First-principles data

| Crystal | Symmetry | Theory | Result | observed |
|---|---|---|---|---|
| CdGeN2 | #166 | HSEsol | theoretical direct gap Eg^dir 2.41 eV; volumetric mass density 8.35 g/cm3; signed distance to the hull of all other phases (positive above) 401 meV atom⁻¹ | - |
| (C4H8O2)(C2I4) | #2 | r2SCAN+D4 | theoretical direct gap Eg^dir 2.87 eV | - |
| CsInCl3 | #225 | hybrid DFT (HSE06) | theoretical direct gap Eg^dir 2.86 eV | CsInCl3 (charge-ordered distorted double perovskite, I4/m): optical gap 2.9 eV (300 K, optical absorbance in diamond anvil cell) |
| Cs2Tl3I5Br2 | Pmmm | hybrid DFT (HSE06) | theoretical direct gap Eg^dir 1.86 eV | - |
| BiCuOS | #129 | r2SCANh | theoretical direct gap Eg^dir 1.49 eV; volumetric mass density 8.34 g/cm3; signed distance to the hull of all other phases (positive above) -38 meV atom⁻¹ | band gap 1.07 eV (approximate) |
| K3CuC4 | #194 | hybrid DFT (HSE06) | theoretical direct gap Eg^dir 3.98 eV | - |
| Cs2RbAu3 | #164 | hybrid DFT (HSE06) | theoretical direct gap Eg^dir 1.80 eV | - |
| Cs2CaMgF6 | #225 | DFT (PBE) | theoretical direct gap Eg^dir 7.14 eV | - |
| RbAgHfF6 | #63 | hybrid DFT (HSE06) | theoretical direct gap Eg^dir 5.28 eV | - |
| AgAlSe2 | P3m1 | hybrid DFT (HSE06) | theoretical direct gap Eg^dir 2.01 eV; volumetric mass density 5.66 g/cm3; signed distance to the hull of all other phases (positive above) 95 meV atom⁻¹ | AgAlSe2 (chalcopyrite, I-42d): band gap 2.55 eV, density 5.07 g/cm³ (X-ray) |
| Cr2O5·H2O | #1 | DFT (r2SCAN) | theoretical direct gap Eg^dir 0.52 eV | - |
| Cs2Sn3Se7 | #5 | hybrid DFT (HSE06) | theoretical direct gap Eg^dir 1.71 eV | - |
| Cd2Mn3O8 | R-3m | DFT (PBEsol) | theoretical direct gap Eg^dir 0.87 eV | - |
| NaVWO6 | #8 | hybrid DFT (HSE06) | theoretical direct gap Eg^dir 4.49 eV | - |
| Cs2LiLaBi2 | Ibam | hybrid DFT (HSE06) | theoretical direct gap Eg^dir 1.24 eV | - |
| AuBrF | #12 | hybrid DFT (HSE06) | theoretical direct gap Eg^dir 2.04 eV | - |